BeAl6O10 (space group P21/c) by RPBE -> lattice parameter a 9.082 Å, lattice parameter b 14.074 Å, unit cell dimension c 9.722 Å, lattice parameter β 90.02 degrees
GdB6 (space group Pm-3m) by optB86b-vdW -> lattice parameter a 4.106 Å; vs measured: a = 4.112 Å (CaB6 type)
orthorhombic SrPbO$_3$ by GGA-PBE -> lattice parameter a 6.107 Å, lattice parameter b 8.470 Å, unit cell dimension c 5.950 Å; vs measured: a = 5.955 Å (298 K, powder XRD, on the paper's own axes)
InBr3 (space group C2/m) by HSEsol -> lattice parameter a 6.746 Å, lattice parameter b 11.674 Å, unit cell dimension c 6.973 Å, lattice parameter β 107.03 degrees; vs measured: a = 6.646, b = 11.641, c = 6.633 Å (diffraction, on the paper's own axes)